Computed values

In the lab, MgZnO2 (alloy, P63mc) shows a band gap of 4.5 eV (film). PBE0@PBE gives a neutral Zn-on-Mg antisite in MgZnO2 (R3m) (under +3% of biaxial strain in the (0001) plane ({111} on the underlying cubic axes), 28-atom cell) a computed widest gap near the Fermi level of 3.824 eV and a computed gap between filled and empty levels of 3.824 eV.
HSE06 gives β-molybdenum disilicide a computed band gap of 0.56 eV.
MACE-MPA-0 (machine-learned potential) gives ScAlN2 (#141) a volume of 10.0 Å³/atom.
PBE predicts that the (010) face of PtPdSi2 (#11) (3.6 Å film) has a work function of 4.96 eV.
PBEsol gives the (001) face of MnP-type nickel monosilicide (#62) (5.5 Å film) a density of states within about 0.2 eV of the Fermi level of 0.586 states/eV per atom.
PBEsol gives neutral S on the C site in B2CS (#160) (28-atom cell, from the pure elements) a formation energy of 1.31 eV.
PBEsol gives neutral Cu on the Sc site in Cu2GaScO4 (#164) (32-atom cell) a mean outward shift of the defect site's first shell of neighbours of -0.020 Å and a largest shift of a host atom of 0.049 Å.
MACE-MPA-0+D3(BJ) (machine-learned potential) predicts that a neutral Ga vacancy (site 2 of 4) in Ga4TeSeS2 (P3m1) (32-atom cell, from the pure elements) has a formation energy of 2.73 eV.
r²SCAN+rVV10 gives a sheet of 1T-TiSe2 (P-3m1) (5 layers) a density of states within about 0.2 eV of the Fermi level of 0.242 states/eV per atom.
SevenNet-0 (machine-learned potential) predicts that the (11-20) face of Hf2TiCN2 (#156) (6.3 Å film) has a surface energy of 2.42 J/m2.
PBEsol predicts that Sb substituting for Sn (site 2 of 2) in Sn3GeO8 (Cmmm) (1 in 6) has a lattice constant a of 6.639 Å, a lattice constant b of 6.677 Å, a lattice constant c of 6.319 Å, a mean distance from the doped site to its 6 nearest neighbours of 2.065 Å and a change in volume per atom of 1.613 %.
Experiment gives InSe (layered, R3m) an electron affinity of 4.45 eV (few layers). PBE+D3(BJ) predicts that a 2D sheet of monoclinic indium monoselenide (2 layers) has an electron affinity of 3.96 eV.
MACE-MPA-0 (machine-learned potential) predicts that the (110) face of zinc blende cadmium sulfide (6.3 Å film) has a surface energy of 0.38 J/m2.
PET-OMat-S+D3(BJ) (machine-learned potential) predicts that a 2D sheet of nickel bromide (NiBr2) (#166) (1 layer) has a formation energy of -0.57 eV/atom.
PBE predicts that As-site S (3-fold site) in a sheet of arsenic telluride (As2Te3) (12.5% S) has a computed gap between filled and empty levels of 0.000 eV.
rSCAN predicts that the (110) face of SrCaPCl (#123) (6.1 Å film) has an electron affinity of 2.29 eV.